| Compound | Space group | Case | experiment | Functional | Remark | Result |
|---|---|---|---|---|---|---|
| ordered Mg0.75Zn0.25Cu2 | Cm | point defect Li_Cu (site 3 of 4), substituted fraction x = 1/24 | - | r2SCAN meta-GGA | - | density of states within about 0.4 eV of the Fermi energy 0.360 states/eV per atom |
| ZrS3 (zirconium sulfide) | P21/m | - | band gap 2.0 eV (roughly, at an unstated temperature) | vdW-DF3-opt1 | - | calculated largest energy gap near the Fermi level 0.981 eV; calculated ε(lowest unoccupied) − ε(highest occupied) 0.981 eV |
| Pt-Sn compound Pt3Sn4 | C2/m | - | - | DFT (PBEsol) | - | lowest optical phonon frequency at Γ (imaginary shown as negative) 52.99 cm⁻¹ |
| RuBr3 (ruthenium bromide) | P63/mcm | point defect V_Br^{0}, 24-atom simulation cell, Ru-rich chemical potentials | - | r2SCAN meta-GGA | doubtful: it includes the strain energy of another functional's geometry | formation enthalpy 1.38 eV |
| BeZn2Te3 (beryllium zinc telluride) | Imm2 | (100) surface, 8.4 Å thick film | - | HSE06 hybrid DFT | - | electron affinity (EA) 2.93 eV |
| ordered GaSe0.5S0.5 | Pmn21 | - | - | r2SCAN+D3(BJ) | - | mean atomic volume 23.1 A^3/atom |
| Ga3InSe4Te2 | Cm | point defect V_Te^{0} (next to 1 Ga and 2 In), periodic cell with 30 atoms | - | HSE06 hybrid DFT | - | calculated largest energy gap near the Fermi level 1.495 eV; calculated ε(lowest unoccupied) − ε(highest occupied) 1.495 eV |
| Sr-Ca-Mg-Zn compound Sr2Ca2MgZn3 | Fmmm | - | - | MACE-MPA-0 (machine-learned potential) | - | K_0 24 GPa |